Within PBEsol, Mg2In3 in R-3m, No. 166 is found to have a V/N of 23 Å³ per atom.

BaCaRuGaO6 in F-43m, No. 216 was studied in PBEsol (remark: not the ground state), where its V/N equals 12 Å³ per atom.

Within r2SCAN, BaCaCu8P4 in C2/m, No. 12 (ε_biax = +0.75% in the (100) plane) is found to have a V/N of 17 Å³ per atom.

In experiments on C2H8N4O3 (P21/c) at ambient pressure, the volume is 8.65 Å³/atom (293 K, diffraction). Within HSE06+D3(BJ), C2H8N4O3 in P21/c, No. 14 (at a pressure of 0.5 GPa) is found to have a V/N of 8 Å³ per atom.

Within HSE06+D3, Ga4Al4Te3SeS4 in P3m1, No. 156 (under uniaxial strain of -4.5% in the [11-20] direction) is found to have a V/N of 25 Å³ per atom.

Within r2SCAN, MgCoSn2 in Cmcm is found to have a V/N of 19 Å³ per atom.

Within rigid-ion Morse (force field), Mg2ZrTiO6 in R3, No. 146 is found to have a V/N of 11 Å³ per atom.

NiGe4 in P3121, No. 152 (ε_biax = +1% in the (0001) plane) was studied in r2SCAN, where its V/N equals 17 Å³ per atom.

ordered Cs1.5Rb0.5Se in P-4m2, No. 115 was studied in PBEsol, where its V/N equals 46 Å³ per atom.

Sc5GeSeS4 in C2/m, No. 12 (ε_biax = +3.6% in the (010) plane) was studied in HSE06, where its V/N equals 21 Å³ per atom.

In experiments on C8H12Cl4N4O2V2 (P-1) at ambient pressure, the volume is 13.76 Å³/atom (120 K, diffraction). Within r2SCAN+rVV10, C8H12Cl4N4O2V2 in P-1, No. 2 (at a pressure of 0.5 GPa) is found to have a V/N of 12 Å³ per atom.

Within PBEsol, Cs2Rb2KCuAs2 in R-3m is found to have a V/N of 35 Å³ per atom.

Within LDA, NaBa2O6Br in Fm-3m, No. 225 is found to have a V/N of 13 Å³ per atom.

TiMoInC in P63mc was studied in PBEsol, where its V/N equals 14 Å³ per atom.

Within r2SCAN, Sc3As2Se in P63/mmc, No. 194 (under uniaxial strain of -1.5% in the [0001] direction) is found to have a V/N of 21 Å³ per atom.

LuInPbCl6 in P312 was studied in HSE06, where its V/N equals 34 Å³ per atom.

Within PBEsol, NaGaCr2O8 in C2/m, No. 12 (ε_biax = +3.6% in the (100) plane) is found to have a V/N of 14 Å³ per atom.

HfZrTi6N8 in Fmmm, No. 69 was studied in GFN1-xTB (tight binding), where its V/N equals 9 Å³ per atom.

Within r2SCAN, AgNi2AlTe4 in I-42m, No. 121 is found to have a V/N of 26 Å³ per atom.

Within PBEsol+D3, O in P41212 (at 6 GPa) is found to have a V/N of 12 Å³ per atom.

Within r2SCAN, Ti3Si in Fm-3m is found to have a V/N of 15 Å³ per atom.

Within PBEsol, Ba2Ag4Sn3Bi in P-4m2, No. 115 is found to have a V/N of 26 Å³ per atom.

Hf3GaN2 in Immm, No. 71 was studied in PBEsol, where its V/N equals 14 Å³ per atom.

Within WC, WMoAuAl5 in Pmm2, No. 25 is found to have a V/N of 15 Å³ per atom.

GeTe2 (germanium ditelluride) in P41212, No. 92 was studied in PBEsol, where its V/N equals 32 Å³ per atom.

Cs4Pb4I3Cl9 in Pm, No. 6 (ε_biax = +1% in the (100) plane) was studied in PET-OMat-S (machine-learned potential), where its V/N equals 40 Å³ per atom.

Ga4AlAs3Sb2 in Imm2, No. 44 (ε_biax = +1.5% in the (100) plane) was studied in SevenNet-0+D3(BJ) (machine-learned potential), where its V/N equals 25 Å³ per atom.

Within PET-OMat-S (machine-learned potential), TaRu5CoAl5 in I-4m2, No. 119 is found to have a V/N of 14 Å³ per atom.

Within r2SCAN, La2Lu2In2O in I4/mmm is found to have a V/N of 26 Å³ per atom.

Within PBEsol, Sr3Ca3As4Sb2 in P-62m is found to have a V/N of 30 Å³ per atom.

Ba2RuCdN in P4/mmm, No. 123 was studied in SevenNet-0 (machine-learned potential), where its V/N equals 29 Å³ per atom.

Ba2CaNAs in P4/mmm, No. 123 was studied in MS2, where its V/N equals 28 Å³ per atom.